TPSS run on MgAg5Cd4 (P4/mmm), -3% biaxial strain in the (110) plane finished: theoretical E_gap = 0.00 eV
DFT-LDA run on ordered W0.5Mo0.5Te2, nanosheet, +0.8% equibiaxial in-plane strain finished: elastic strain energy = 1.600 meV/atom, avg. in-plane σ2D (tension > 0) = 0.905 N/m
PET-OMAD-S+D3(BJ) (machine-learned potential) run on MoSSe (Cm), at 2 GPa finished: atomic volume = 17.0 A^3/atom
GGA-PBE run on rutile-type NiF2 finished: largest local magnetic moment (spin contribution) = 1.628 μB [measured: ordered moment = 2 μB (tetragonal, for Ni, 23 K)]
AM05 run on SnSi2O6 (C2) finished: average electron effective mass = 0.60 m_0
GGA-PBE run on Sb2Se2Te, sheet, +2.25% uniaxial strain in its plane, at right angles to a shortest lattice vector, other dimensions held finished: average electron effective mass = 0.10 m_0
GGA-PBE run on NaBiO2 (R-3m) finished: harmonic average of the effective mass of holes over crystal directions = 2.475 m_0
rev-vdW-DF2 run on SnBr2 (Pnma), -2.4% biaxial strain in the (001) plane finished: atomic volume = 30.4 A^3/atom
PBE0 run on ordered Sc0.75Al0.25N (P4/mmm) finished: theoretical minimum direct band gap = 1.839 eV
GGA-PBE run on CaCdSn2 (P4/mmm), (001) in-plane biaxial strain of +2.4%, no out-of-plane cell relaxation (remark: without LO-TO splitting) finished: highest optical phonon frequency at Γ = 175 cm^-1
r²SCAN run on Zn2Cd3Sn3O8 (C2) finished: ΔHf = -1.23 eV/atom
GGA-PBEsol run on TiTaNbCo9 (P4mm), -1.5% (110) biaxial strain finished: density of states within about 0.4 eV of the Fermi energy = 1.119 states/eV per atom, elastic strain energy = 9.002 meV/atom, mean in-plane stress (negative in compression) = -8.313 GPa
MEAM (force field) run on MnFeCo (I4mm) finished: softest optical mode frequency at q = 0 (negative if unstable) = 141.7 cm^-1
SevenNet-0 (machine-learned potential) run on Ta6O13 (C2/m), +0.8% (001) biaxial strain finished: elastic strain energy = 1.482 meV/atom, mean in-plane stress (negative in compression) = 2.110 GPa
optB88-vdW run on BaMg2P2 (P-3m1) (remark: doubtful: the cell isn't fully relaxed) finished: average electron effective mass = 0.40 m_0
PET-OMat-S (machine-learned potential) run on ZnCr2O4 (I41/amd), +1.5% (001) biaxial strain finished: atomic volume = 11.1 A^3/atom [measured: unstrained ZnCr2O4 (Fd-3m): volume = 10.32 Å³/atom (298 K, diffraction)]
DFT-LDA run on h-BN, uniaxial ε_[0001] = +1.5%, ε⊥ = 0 finished: average electron effective mass = 0.53 m_0
PET-OMat-S (machine-learned potential) run on HfTi2NiSi4 (Pm), -2% (010) biaxial strain finished: atomic volume = 14.5 A^3/atom
GGA-PBEsol run on Ir5Co3Al8 (Pmmm) finished: density of states within about 0.4 eV of the Fermi energy = 0.273 states/eV per atom, degree of spin polarisation around EF = 13.17 %, largest local magnetic moment (spin contribution) = 0.386 μB
LDA (VWN) run on WMo (Cmmm), -3% biaxial strain in the (100) plane, other dimensions held finished: density of states within about 0.2 eV of the Fermi energy = 0.530 states/eV per atom
GGA-PBEsol run on WSiC2 (Pmn21), +2.25% (010) biaxial strain finished: density of states within about 0.2 eV of the Fermi energy = 0.451 states/eV per atom, elastic strain energy = 12.79 meV/atom, mean in-plane stress (negative in compression) = 7.972 GPa
GGA-PBE run on GeSi2O6 (C222) finished: a-axis length = 5.197 angstrom, lattice parameter b = 9.141 angstrom, unit-cell parameter c = 5.725 angstrom, ρ_calc = 2.745 g cm⁻³, average nearest-neighbour interatomic distance = 1.647 angstrom
PBEsol0 run on NiBi2PbO6 (R3) finished: theoretical E_gap = 3.23 eV
GGA-PBEsol run on chalcopyrite ZnSnAs2 (I-42d) finished: melting point = 758.1 K [measured: melting point = 775 °C]
r²SCAN run on Zn3P2 (Ia-3), at 5 GPa finished: atomic volume = 17.2 A^3/atom [measured: Zn3P2 (P42/nmc) at ambient pressure: volume = 18.59 Å³/atom (diffraction)]
GGA-PBE run on α-Ta5Si3 finished: atomic volume = 16.0 A^3/atom [measured: volume = 15.44 Å³/atom (diffraction)]
PET-MAD-S 1.6 (machine-learned potential) run on Sn2SiC2 (R3m) finished: atomic volume = 18.0 A^3/atom
GGA-PBEsol run on AgCu3O2 (R-3m) finished: harmonic average of the effective mass of holes over crystal directions = 0.486 m_0, Hill-averaged shear modulus GH = 10.62 GPa, VRH Young's modulus = 30.63 GPa, single-crystal elastic constant C11 = 108.8 GPa, single-crystal elastic constant C12 = 69.83 GPa
GGA-PBE run on FePt2Ni (P4/mmm) finished: density of states within about 0.2 eV of the Fermi energy = 1.110 states/eV per atom, average electron speed at the Fermi level = 3.479 10⁵ m/s, degree of spin polarisation around EF = -45.70 %, largest local magnetic moment (spin contribution) = 2.960 μB
GGA-PBEsol run on Ge7C (P3m1) finished: softest optical mode frequency at q = 0 (negative if unstable) = 49.87 cm^-1
rigid-ion Morse (force field) run on ordered BaZr0.5Ti0.5O3 (Pmm2), relaxed from Pm (remark: doubtful) finished: atomic volume = 13.9 A^3/atom
GGA-PBE run on LiCdF3 (Pm-3m) finished: ΔHf = -2.26 eV/atom